Q: What does optPBE-vdW give for a (100)-oriented surface of SrCuZn3 (Cmcm, orthorhombic) (12.0 Å slab)?
A: The work function is 3.7 eV.

Q: What does DFT-r2SCAN give for a (10-10)-oriented surface of Rb2NaRhCl6 (P-3m1, trigonal) (18.0 Å slab)?
A: The ionization potential is 5.6 eV.

Task: estimate the DFT-PBEsol result for neutral N_i in VNi6In (P4/mmm, tetragonal) (32-atom host supercell, chemical potentials taken from the elemental phases).
Answer: formation energy 0.2 eV

Task: estimate the SOGGA result for Mg_Ti in Ti2GaC MAX phase (P63/mmc, hexagonal) (1 out of 16).
Answer: density of states within about 0.4 eV of the Fermi level 0.420 states/eV per atom

Task: estimate the DFT-r2SCAN result for Pd substituting for Ca in cubic CaSiO3 perovskite (Pm-3m) (12.5% Pd) (remark: doubtful: the cells may differ in a second way, such as a distortion that only some of them made, so their differences needn't come from the stated change).
Answer: lattice constant a 3.575 Å, mean distance from the doped site to its 12 nearest neighbours 2.544 Å and change in volume per atom 0.003 %

Q: What does DFT-HSE06 give for beta-B2O3 (Cmc21, orthorhombic)?
A: The lattice constant a is 7.799 Å, the lattice constant b is 4.618 Å and the lattice constant c is 4.125 Å.
In the lab, it shows a = 7.803 Å (XRD, on the paper's own axes).

Task: estimate the DFT-PBEsol result for As substituting for Sb (site 2 of 3) in La2Pd3AuSb4 (C222) (1 in 12).
Answer: density of states within about 0.4 eV of the Fermi level 0.375 states/eV per atom

Task: estimate the DFT-r2SCAN result for a (100)-oriented surface of Zn5S4Se (I-4m2, tetragonal) (5.7 Å slab).
Answer: mean distance to the nearest neighbour 2.293 Å, distance between the film's outermost nuclei 4.307 Å and shortest distance between two atoms 2.258 Å